Simulation summary

r²SCAN run on TiAl3-type Pd3Ta, (110)-plane biaxial strain: +0.5% finished: atomic volume = 15 Å³/atom; vs observed: unstrained Pd3Ta (I4/mmm): volume = 15.01 Å³/atom (diffraction)
r²SCAN+SOC run on V6Cr2Mo3In (Immm), at 12 GPa finished: DOS near EF (about ±0.4 eV) = 0.729 states/eV per atom
WC run on Rb2PtBrCl2I (Amm2) (remark: doubtful: it includes the strain energy of another functional's geometry) finished: formation energy = -1.3 eV per atom
PET-OMat-S (machine-learned potential) run on In5AsAlP7 (#160) finished: atomic volume = 25 Å³/atom
optPBE-vdW run on Co9Cr2Ti (#123) finished: calculated band gap = 0.0 eV
r²SCAN+D3(BJ) run on S (#14), under 4 GPa finished: cell length a = 9.225 Å, lattice parameter c = 8.598 Å, mass density = 2.621 g cm⁻³, mean nearest-neighbour distance = 2.000 Å, minimum first-shell distance around S = 1.973 Å, longest center-to-vertex distance in the S coordination polyhedron = 2.167 Å; vs observed: S (P21/c): a = 9.68, b = 7.641, c = 9.409 Å (163 K, X-ray structure analysis, on the paper's own axes); S (monoclinic, P21/c) at ambient pressure: density = 2 g/cm³ (298 K)
PET-MAD-S 1.6 (machine-learned potential) run on W2TaN3 (#155) finished: formation energy = -0.6 eV per atom
TM run on InAl5P2As4 (#156), +1% [1-100] uniaxial strain finished: atomic volume = 23 Å³/atom